trigonal BaSr$_2$Zr$_2$PbO$_9$ (P3m1, No. 156) was studied in HSE06, where its average volume per atom equals 14.6 Å³ per atom. tetragonal MgMnPd$_6$ (I4mm, No. 107) was studied in v2-sregTM, where its density of states within about 0.2 eV of the Fermi energy equals 0.893 states/eV per atom, its degree of spin polarisation around E$_F$ equals -7.92 % and its highest spin moment of any atom equals 3.925 μB. Within rev-vdW-DF2, Sn$_{Ti}$ (next to 2 C and 4 N) in orthorhombic TiHfCN (Pmm2, No. 25) (1-in-8 replacement) (remark: doubtful: it includes the strain energy of another functional's geometry) is found to have an energy of substitution of 6.50 eV. Hf substituting for Nb (8-fold site) in Nb6Fe7 (R-3m) (4.17% Hf) was studied in r²SCAN, where its density of states within about 0.4 eV of the Fermi energy equals 0.897 states/eV per atom, its degree of spin polarisation around E$_F$ equals 11.13 %, its net magnetic moment of the simulation cell (spin only) equals 58.73 μB and its highest spin moment of any atom equals 2.734 μB. Within HSE06, Cl substituting for O (4-fold site) in tetragonal SrTiO3 (I4/mcm) (1 in 24) is found to have a calculated maximum bandgap in the neighbourhood of the Fermi energy of 3.426 eV and a calculated E$_{LUMO}$ − E$_{HOMO}$ of 0.000 eV. In experiments on undoped SrTiO3 (perovskite, I4/mcm), the band gap is 3.26 eV (single crystal, 3 K, optical absorption). The (110) surface of orthorhombic CoCrP$_2$ (Pmc2$_1$, No. 26) (8.2-Å-thick slab) was studied in r2SCAN+rVV10, where its density of states within about 0.2 eV of the Fermi energy equals 0.465 states/eV per atom, its degree of spin polarisation around E$_F$ equals -28.77 % and its highest spin moment of any atom equals 2.502 μB. La2InGe (Amm2) was studied in HSEsol, where its density of states within about 0.2 eV of the Fermi energy equals 0.797 states/eV per atom and its average electron speed at the Fermi level equals 2.846 10⁵ m/s. Within PET-OMat-S (machine-learned potential), tetragonal Y$_3$Si$_2$ (P4/mbm, No. 127) is found to have an isotropic shear modulus μ (Hill approximation) of 41.08 GPa, a Young's modulus (Voigt–Reuss–Hill average) of 103.7 GPa, an elastic constant C$_{11}$ of 133.2 GPa, an elastic constant C$_{12}$ of 40.19 GPa, an elastic constant C$_{13}$ of 53.72 GPa and an elastic constant C$_{33}$ of 96.56 GPa. Neutral V$_{Sr}$ in tetragonal SrMg$_2$Y (P4/mmm, No. 123) (32-atom supercell) was studied in r²SCAN, where its density of states within about 0.4 eV of the Fermi energy equals 0.904 states/eV per atom. Within r²SCAN, a freestanding sheet of monoclinic Ti$_2$Mo$_3$S$_{10}$ (Cm, No. 8) (2-layer) is found to have a density of states within about 0.2 eV of the Fermi energy of 0.316 states/eV per atom. Within r²SCAN, orthorhombic ordered InTe$_{0.5}$S$_{0.5}$ (Pmn2$_1$, No. 31) (remark: doubtful: it relaxed to a cell whose proportions differ from the given one's by over 8%) is found to have a calculated energy gap of 1.49 eV. Within r2SCAN+rVV10, rhombohedral YO (R$\bar{3}$m, No. 166) (remark: doubtful: it includes the strain energy of another functional's geometry) is found to have a formation energy of -3.25 eV atom⁻¹.